Q: What does HSE06 give for Se replacing S (3-fold site) in triclinic Tl₂Cu₂ZrS₄ [P1̄] (sublattice concentration 1/12)?
A: The calculated max. energy gap near EF is 1.188 eV and the calculated highest occupied to lowest unoccupied eigenvalue gap is 1.188 eV.

Experimentally, undoped Sc2S3 (Fddd) has a band gap of 2.53 eV (powder, diffuse reflection spectroscopy).
Q: What does HSE06 give for Nb replacing Sc (site 1 of 2) in orthorhombic scandium(III) sulfide [Fddd] (sublattice concentration 1/16)?
A: The calculated max. energy gap near EF is 0.798 eV, the calculated highest occupied to lowest unoccupied eigenvalue gap is 0.728 eV, the net spin magnetisation per cell is 2 μB and the maximum local spin moment is 1.198 μB.